{"compound": "ScBiO₄(100)", "space_group": "P2/c", "system": "atoms: as cut", "method": "G0W0@r²SCAN, with the vacuum from r²SCAN", "ionisation energy by G0W0 [eV]": 6.39, "electron affinity by G0W0 [eV]": 3.69}
{"compound": "Sn₄RuLi", "space_group": "I4/mcm", "method": "r²SCAN+rVV10", "volume [Å³/atom]": 20.4, "expt.": "volume 20.43 Å³/atom (diffraction)"}
{"compound": "AlLaTeO₆", "space_group": "P3̄1c", "method": "HSE06 (on a learned potential's structures, which DFT didn't relax again where its forces were small, with any size correction from that potential's own relaxations, and in HSE06's lattice)", "remark": "here with no correction for the supercell's size", "migration barrier for O by vacancies in all three directions, by HSE06 [eV]": 2.92}
{"compound": "Eu₄H₉", "space_group": "I4/mmm", "method": "r²SCAN", "density [g/cm³]": 6.01, "energy above competing phases [meV/atom]": -2, "cohesive energy [eV/atom]": 2.92, "states at Fermi level [per eV per atom]": 0.77}
{"compound": "Zr₂Si(312)", "space_group": "I4/mcm", "method": "PBEsol", "work function [eV]": 3.78}
{"compound": "SnAg₂K₂Se₄", "space_group": "P2/c", "method": "r²SCAN", "density [g/cm³]": 4.75, "energy above competing phases [meV/atom]": -5, "cohesive energy [eV/atom]": 3.07, "expt.": "SnAg2K2Se4 (monoclinic): density 4.845 g/cm³ (single crystal, from X-ray cell)"}
{"compound": "AgYS₂(101̄4)", "space_group": "R3m", "method": "r²SCAN", "surface energy [J/m2]": 0.41}
{"compound": "MgZnS2", "space_group": "P-4m2", "method": "HSE06", "calculated least direct gap [eV]": 3.76, "density [g/cm³]": 2.99, "energy above competing phases [meV/atom]": 22}
{"compound": "TiSb₂(112)", "space_group": "I4/mcm", "method": "r²SCAN+rVV10", "surface energy [J/m2]": 1.07}
{"compound": "perovskite CrInO₃", "system": "neutral O vacancy defect (VO)", "method": "r²SCAN", "change of the net moment by a vacancy [μB]": 0.00}
{"compound": "LiSiBO4", "space_group": "I-4", "method": "r²SCAN+rVV10", "bulk modulus [GPa]": 109}
{"compound": "InBi₃Te₆", "space_group": "R3m", "method": "HSE06", "calculated least direct gap [eV]": 0.78, "calculated band gap with spin-orbit coupling [eV]": 0.00}
{"compound": "PdCuSe₂", "space_group": "Pmna", "method": "r²SCAN+rVV10", "net magnetic moment [μB/atom]": 0.00}
{"compound": "Ba3Ti3O8", "space_group": "C2/m", "method": "r²SCAN+rVV10", "shear modulus [GPa]": 92, "Young's modulus [GPa]": 229}
{"compound": "NbTi₈AlCa₁₀Si₁₀O₅₀", "space_group": "P1̄", "system": "neutral O vacancy defect (VO), oxygen chemical potential at its upper limit", "method": "r²SCAN+U", "formation energy [eV]": 5.84}
{"compound": "AgMgDy", "space_group": "P6̄2m", "method": "r²SCAN", "remark": "4f levels left out", "calculated band gap [eV]": 0.00}
{"compound": "NiMn₂", "space_group": "Pnma", "method": "r²SCAN", "energy of the cheapest swap of two unlike atoms [eV]": 0.56}
{"compound": "Sc3GeSe2", "space_group": "Immm", "method": "r²SCAN+rVV10", "elongation of the equilibrium shape": 1.02, "flatness of the equilibrium shape": 1.051, "mean surface energy of the equilibrium shape [J/m²]": 0.86, "formation energy of a 5 nm particle [eV per atom]": -1.469, "sphericity of the equilibrium shape": 0.83}
{"compound": "TaH₂", "space_group": "Fm3̄m", "method": "r²SCAN", "net magnetic moment [μB/atom]": 0.00}
{"compound": "Hf2PSe2", "space_group": "R-3m", "method": "r²SCAN+rVV10", "density [g/cm³]": 8.28, "energy above competing phases [meV/atom]": 14, "cohesive energy [eV/atom]": 5.96, "states at Fermi level [per eV per atom]": 0.25}
{"compound": "HgCd3Te4", "space_group": "I-42m", "method": "r²SCAN", "net magnetic moment [μB/atom]": 0.00}
{"compound": "Cu₃TbTe₃", "space_group": "Pnnm", "method": "HSE06", "remark": "4f levels left out", "calculated band gap [eV]": 0.91}
{"compound": "Fe3Al2Ge", "space_group": "P-3m1", "system": "(10-12) surface, slab: large", "method": "r²SCAN", "adsorption energy of H by r2SCAN [eV]": -0.606}
{"compound": "Al₂CoMn", "space_group": "P4/mmm", "method": "r²SCAN", "surface energy of the lowest termination of the easiest face [J/m²]": 1.78}
{"compound": "VTe₂I₂", "space_group": "C2/m", "method": "HSE06", "calculated band gap [eV]": 1.32}
{"compound": "FeMn₃S₆(112̄6)", "space_group": "R3̄", "method": "r²SCAN+rVV10", "surface energy [J/m2]": 0.55}
{"compound": "Y3InO6", "space_group": "Ia-3", "method": "derived from HSE06, and from the study of doping limits (r²SCAN, against HSE06's band edges)", "span between the two doping limits [eV]": 3.18}
{"compound": "Zn₂MgTe₃", "space_group": "Cc", "method": "r²SCAN+rVV10", "binding energy of a hydrogen-like donor [meV]": 24.6, "orbital radius of a hydrogen-like donor [Å]": 31.7, "static permittivity that screens a point charge": 9.2}
{"compound": "CuIr₂Y₂(001)", "space_group": "Immm", "method": "r²SCAN", "surface energy [J/m2]": 1.47}
{"compound": "WScN₃", "space_group": "R3c", "method": "r²SCAN", "formation energy [eV/atom]": -1.10}
{"compound": "Mn3Al4", "space_group": "Immm", "method": "revTPSS", "volume [Å³/atom]": 13.1}
{"compound": "HgMgSi₂P₄(110)", "space_group": "I4̄", "method": "band alignment in G0W0 (on r²SCAN's bands)", "remark": "from the mean of two faces 0.4 eV apart", "ionisation energy by G0W0 at the most stable face [eV]": 6.31, "electron affinity by G0W0 [eV]": 4.00}